Simulation summary

Mo2SSeTe2 in #156 was studied in r2SCAN+D3(BJ), where its lattice constant a equals 3.376 Å, its lattice constant c equals 13.40 Å, its density equals 7.008 g/cm³ and its mean distance to the nearest neighbour equals 2.586 Å. Within DFT (PBEsol), BaMg2O3 in Immm (-0.75% biaxial strain in the (010) plane) is found to have a lattice constant a of 3.542 Å, a lattice constant b of 4.204 Å, a lattice constant c of 10.52 Å, a density of 4.957 g/cm³, a mean distance to the nearest neighbour of 2.141 Å and a shortest distance from Mg to its first shell of neighbours of 2.006 Å. the barium scandium tungsten oxide Ba3Sc2WO9 in #164 was studied in DFT (PBEsol) (remark: without LO-TO splitting), where its highest zone-center phonon equals 810 cm-1. Cu2Ga2SeS3 in #5 was studied in HSE06 hybrid DFT, where its mean distance from Se to its 4 nearest neighbours equals 2.425 Å and its mean distance from S to its 4 nearest neighbours equals 2.313 Å. Within r2SCAN meta-GGA, Cd3Zn2Se2Te3 in #44 is found to have a calculated smallest direct gap of 1.079 eV. CaB2SiO6 in #148 was studied in HSE06 hybrid DFT, where its calculated smallest direct gap equals 7.959 eV. the zinc platinum oxide Zn2PtO4 in #65 was studied in r2SCAN meta-GGA, where its lowest optical phonon at the zone centre (negative if imaginary) equals 64.23 cm⁻¹, its mean electronic relative permittivity equals 4.977 and its long-wavelength refractive index (mean over directions) equals 2.231. the lutetium silver oxide Lu3AgO6 in #2 was studied in HSE06 hybrid DFT, where its lowest optical phonon at the zone centre (negative if imaginary) equals 94.20 cm⁻¹. Na2LiSbSe4 in #82 was studied in MS2 (remark: doubtful: it includes the strain energy of another functional's geometry), where its formation energy equals -0.80 eV/atom. YAl2CNO in #166 (in the unit cell of ScAl2CNO) was studied in r2SCAN meta-GGA, where its calculated band gap equals 0.32 eV. WO2 (tungsten dioxide) in #225 (under biaxial strain of -0.5% in the (001) plane) was studied in DFT-LDA, where its density of states within about 0.2 eV of the Fermi level equals 1.335 states/eV per atom, its mean Fermi velocity equals 2.143 10⁵ m/s, its energy relative to the unstrained cell equals -0.064 meV/atom and its mean in-plane stress, positive in tension equals 0.237 GPa. the tantalum niobium molybdenum sulfide Ta2NbMoS8 in #25 was studied in rVV10, where its volume equals 19.8 Å³/atom. When Ge (Fd-3m) is measured, the volume is 22.64 Å³/atom (298 K, diffraction). lonsdaleite germanium was studied in Tersoff (force field), where its volume equals 22.6 Å³/atom. the zinc zirconium nitride ZnZr3N4 in #139 was studied in DFT (PBEsol) (remark: without LO-TO splitting), where its highest zone-center phonon equals 542 cm-1. the potassium copper telluride KCuTe in #187 was studied in r2SCAN meta-GGA, where its lowest optical phonon at the zone centre (negative if imaginary) equals 94.24 cm⁻¹, its mean lattice thermal conductivity at 300 K equals 3.234 W/(m K), its lattice thermal conductivity across the c axis at 300 K equals 4.247 W/(m K), its lattice thermal conductivity along the c axis at 300 K equals 1.207 W/(m K) and its mean lattice thermal conductivity at 300 K with a single isotope of each element equals 3.274 W/(m K). Within BEEF-vdW, the tantalum hafnium molybdenum phosphide TaHfMo2P4 in #38 (in the unit cell of TaNbMo2P4) is found to have a density of states within about 0.2 eV of the Fermi level of 0.302 states/eV per atom. In experiments on NiSi (Pnma), the volume is 12.10 Å³/atom (diffraction). Within r2SCAN meta-GGA, MnP-type NiSi in Pnma is found to have a volume of 11.9 Å³/atom. the Sc-Rh-Pt-Au compound ScRhPtAu in #47 was studied in HSE06 hybrid DFT, where its formation energy equals -0.92 eV/atom. Within MN12-SX, the Nb-W compound Nb3W in #223 is found to have a density of states within about 0.2 eV of the Fermi level of 0.939 states/eV per atom. As measured, CoPt (P4/mmm) has a volume of 13.34 Å³/atom (diffraction). L10 CoPt was studied in MACE-MPA-0 (machine-learned potential), where its volume equals 13.5 Å³/atom. the magnesium lead selenide MgPb4Se5 in #12 was studied in DFT (PBEsol), where its transverse speed of sound in a polycrystal equals 1.917 km/s and its elastic Debye temperature equals 212.3 K. Within HSE06 hybrid DFT, Na2TlPO4 in #44 is found to have a calculated band gap of 4.66 eV. Within HSE06 hybrid DFT, the Y-Sc-Zr compound YScZr in #156 is found to have a formation energy of 0.12 eV/atom. In3GaAs2Sb2 in #12 was studied in HSE06 hybrid DFT, where its elastic Debye temperature equals 214.8 K.